CaV₃O₈ [P2₁/m, #11] by r2SCAN+U → formation energy ΔE_cp relative to the most competing phases 18 meV atom⁻¹
Ho₃Ga₄ [Immm, #71] by r2SCAN+rVV10 (remark: 4f levels left out) → theoretical band gap 0.0 eV
Bi2FeTe4 [Pnma] by r2SCAN → bulk modulus B 26 GPa
CaCo₂O₄ [Pnma, #62] by AMSET without the carriers' screening of phonons (r2SCAN's bands fitted to HSE06's, with spin-orbit coupling) → μ_n at 900 K from AMSET 1 cm² V⁻¹ s⁻¹, peak n-type thermoelectric power factor S²σ at 900 K from AMSET 5.0 μW/(cm K²), S (AMSET, n_e = 10¹⁹ cm⁻³, T = 900 K) -660 μV K⁻¹, maximum n-type thermoelectric figure of merit at 900 K for an assumed κ_L 0.42, μ_e (AMSET, 900 K, second-best axis) 1 cm² V⁻¹ s⁻¹, intrinsic electron–polar-phonon scattering rate at 900 K 311.2 per ps
Mg₂ZnSeS₂ [Cmc2₁, #36] by HSE06 → theoretical minimum direct band gap 3.86 eV
Sr₂Mg₂Cd₁₅ [R-3m, #166] by r2SCAN → mass per unit volume 7.12 g/cc, formation energy ΔE_cp relative to the most competing phases 9 meV atom⁻¹, cohesive energy of the solid 1.41 eV per atom, N(E_F) 0.38 per eV per atom
Ag₅SbS₄ [Cc, #9] by r2SCAN+rVV10 → average volume per atom 21 Å³ per atom; vs expt.: Ag5SbS4 (Cmc21): volume = 20.87 Å³/atom (diffraction)
InGa₂Te₃ [C2/m, #12], temperature: 900, bands: hse06, doping: 19 by Boltzmann transport with scattering in proportion to the density of states (r2SCAN's bands fitted to HSE06's, with spin-orbit coupling) → thermoelectric power for 10¹⁹ electrons/cm³ at 900 K in the DOS scattering model -333 μV K⁻¹, Seebeck coefficient at 900 K and a hole concentration of 10¹⁹ cm⁻³ (scattering rate proportional to the DOS) 389 μV K⁻¹
BaMn₂As₂ [P-3m1, #164], (10-12) facet by r2SCAN → surface formation energy 0.7 J/m²
Ag2CdSiSe3S [Pmn21] by r2SCAN → shear modulus of elasticity 15 GPa, Young modulus 40 GPa
GaSiO₃ [P-31m, #162] by r2SCAN0 (remark: without LO-TO splitting) → top zone-centre optical mode 865 cm⁻¹
Rb3TlBe2F8 [P-3m1] by r2SCAN0 → theoretical minimum direct band gap 7.23 eV, mass per unit volume 4.23 g/cc, formation energy ΔE_cp relative to the most competing phases 45 meV atom⁻¹
CaFe2O4-type BaGd₂O₄, temperature: 300, mass of: Ba, mass: 87.6 by Boltzmann equation in r2SCAN, with Ba's mass set to 87.6 (remark: without scattering by spins) → b-direction κ_ph at 300 K from the Peierls–Boltzmann equation at the r²SCAN level, with one element assigned a different atomic mass 7.47 W/mK, r²SCAN Boltzmann transport lattice thermal conductivity κ_lat along c at 300 K with an artificial mass for one element 3.06 W/mK
Ag₂GaAlO₄ [P-3m1, #164] by r2SCAN → theoretical band gap 1.5 eV
Hf₂Ni₃P₃ [Pnma, #62] by r2SCAN → net spin moment 0.0 μB/atom
Fe₂₀Al₃B₆ [Fm-3m, #225] by r2SCAN → average volume per atom 11 Å³ per atom
Hf₄C₃Sb [P6₃/mmc, #194] by r2SCAN → mass per unit volume 12.20 g/cc, formation energy ΔE_cp relative to the most competing phases 6 meV atom⁻¹, cohesive energy of the solid 7.32 eV per atom, N(E_F) 0.22 per eV per atom
Ag₂CdSnSeS₃ [Cm, #8], (11-2) facet by r2SCAN+rVV10 → surface formation energy 0.6 J/m²
HgIn₂Te₂ [P2₁/m, #11], (012) facet by r2SCAN+rVV10 → surface formation energy 0.4 J/m²
Nd₂IrAg [P2₁/m, #11] by PBEsol → bulk modulus B 84 GPa
Cd₄ZnO₅ [R3m, #160] by r2SCAN → r2SCAN-BTE phonon thermal conductivity at 300 K, maximised over all directions 7.21 W/mK
Hf₈C₂N₃ [C2/m, #12] by r2SCAN → resistivity ρ at 300 K 53 uOhm cm
Sc₂TeS₂ [Immm, #71] by r2SCAN+rVV10 → theoretical band gap 1.0 eV
Zr8SnSi7 [P-1] by r2SCAN, at 300 K with vibrations → mean atomic volume at T = 300 K (r²SCAN, lattice vibrations included) 18.50 Å³ per atom